Calculated properties

Crystal, Symmetry, Case, Theory, Remark, Result, observed
2H-WS₂, No. 194, -, optB88-vdW, -, V/N 18.4 Å³ per atom, volume = 17.68 Å³/atom (diffraction)
CoFeMn₂, No. 47, -, r2SCAN meta-GGA, -, density of electronic states g(E) within roughly 0.2 eV on either side of the Fermi level 0.492 states/eV per atom; average v_F 2.895 10⁵ m/s; spin polarization ratio near the Fermi energy 62.51 %; largest on-site spin moment 2.832 Bohr magnetons, -
Zr₂Sn₂SSe₇, No. 156, on the lattice of Sn2Pt2SSe7, HSEsol, "doubtful: the step to a band edge, which was taken from another method's bands, may not hold here", calculated lowest direct bandgap 1.113 eV, -
Cd₂Hg₂S₃Se, No. 156, -1.5% biaxial strain in the (11-20) plane, GGA-PBEsol, -, total energy per atom referenced to zero strain 2.743 meV/atom; average in-plane stress (tensile positive) -1.055 GPa, -
Mn₂STe, No. 156, -, GGA-PBEsol, -, magnetic moment 0.00 μB per atom, -
Al₂Pt₂Co, No. 44, -, r2SCAN meta-GGA, -, density of electronic states g(E) within roughly 0.2 eV on either side of the Fermi level 0.581 states/eV per atom, -
tetragonal perovskite RuSrO₃, No. 140, -, GGA-PBE, -, theoretical density 6.347 g/cc; average nearest-neighbor distance 2.113 Å; unit-cell parameter a 5.555 Å; c 8.026 Å; mean distance d_avg of the 6 nearest atoms from the Ru site 2.001 Å, "RuSrO3 (orthorhombic, Pnma): density = 6.484 g/cm³"
TaHfCN, No. 31, -, GGA-PBE, doubtful: it includes the strain energy of another functional's geometry, energy difference ΔE with respect to the P3m1 arrangement having 25% dissimilar-atom pairs -7.580 meV/atom, -
SnZnAc₂, No. 225, -, r2SCAN meta-GGA, without LO-TO splitting, maximum zone-center phonon frequency (no LO-TO splitting) 110 cm^-1, -
AlPS₂Te₂, No. 5, +3% biaxial strain in the (001) plane, PBE+D3(BJ), without LO-TO splitting, maximum zone-center phonon frequency (no LO-TO splitting) 513 cm^-1, -
Cu₂CaO₄, No. 88, "-4.5% biaxial strain in the (001) plane, other dimensions held", MACE-MPA-0 (machine-learned potential), -, total energy per atom referenced to zero strain 38.93 meV/atom; average in-plane stress (tensile positive) -13.63 GPa, -
FeBi₂RuO₆, No. 12, -, GGA-PBEsol, -, V/N 12.1 Å³ per atom, -
SbOF, No. 33, -, HSE06@PBE, -, calculated E_gap 4.54 eV, -
HfCe₂O₆, No. 164, -, MACE-MPA-0 (machine-learned potential), -, formation energy from the elements -3.61 eV/atom, -
WN2, P63/mmc, -, PBEsol+SOC, -, V/N 9.5 Å³ per atom, WN2 (R-3m): volume = 13.18 Å³/atom (diffraction)
Si₅C₃Ge₂, No. 44, +3% biaxial strain in the (001) plane, PET-OMat-S (machine-learned potential), -, V/N 14.6 Å³ per atom, -